Task: estimate the DFT-r2SCAN result for Ni3Sn (space group P63/mmc) (+0.8% biaxial strain in the (10-10) plane).
Answer: V/N 12.6 Å3/atom
In the lab, unstrained Ni3Sn (P63/mmc) shows a volume of 12.89 Å³/atom (diffraction).

Q: What does vdW-DF give for HfRuNiZn (space group #47)?
A: The calculated band-gap energy is 0.00 eV.

Task: estimate the DFT (LDA) result for AgAlGeSe4 (space group #82) (remark: doubtful).
Answer: average electron effective mass 0.46 m_0

Q: What does HSE06+D3(BJ) give for NiSe2 (space group P-3m1) (-1.2% biaxial strain in the (0001) plane)?
A: The electronic density of states near the Fermi level (within about 0.2 eV) is 0.333 states/eV per atom, the Fermi-surface average of v_F is 5.836 10⁵ m/s, the E_strain is 3.291 meV/atom and the mean biaxial stress (tension positive) is -2.661 GPa.

Task: estimate the PET-OMat-S (machine-learned potential) result for MoIr2CuAl4 (space group #99).
Answer: minimum optical phonon frequency ω_min at the Γ point (imaginary modes negative) 76.25 cm^-1

Task: estimate the DFT-PBEsol result for HfZrNiS4 (space group #8) ((001) biaxial strain, ε = -1%).
Answer: calculated band-gap energy 0.00 eV

Task: estimate the DFT-HSE06 result for Mg6AgSn (space group #123) (using the Mg6InSn cell parameters).
Answer: calculated band-gap energy 0.00 eV

Task: estimate the DFT-HSE06 result for ordered Ba0.5Sr0.5PdP (space group #164).
Answer: formation energy -1.09 eV per atom